Calculated properties

In the lab, unstrained LuTaO4 (M'-type fergusonite, P2/a, P2/c) shows an electronic permittivity of 4.18 (ceramic, 300 K, infrared reflectivity fit). Calculations on M-type LuTaO$_4$ in C2/c (uniaxial [001] strain of -1%) with GGA-PBEsol yield a lowest optical phonon at the zone centre (negative if imaginary) of 103.0 cm⁻¹, a mean electronic relative permittivity of 4.821 and a long-wavelength refractive index (mean over directions) of 2.196. With GGA-PBEsol, we obtain for Sc$_2$ZnIn in P4/mmm ([100]–[001] shear strain: +4.5%) a lowest optical phonon at the zone centre (negative if imaginary) of 107.2 cm⁻¹. With r²SCAN, we obtain for Fr5CuO2Te in P4/mmm a lowest optical phonon at the zone centre (negative if imaginary) of 26.06 cm⁻¹. Calculations on TiIr$_3$ in P6$_3$/mmc with MACE-MPA-0 (machine-learned potential) yield a lowest optical phonon at the zone centre (negative if imaginary) of 96.80 cm⁻¹.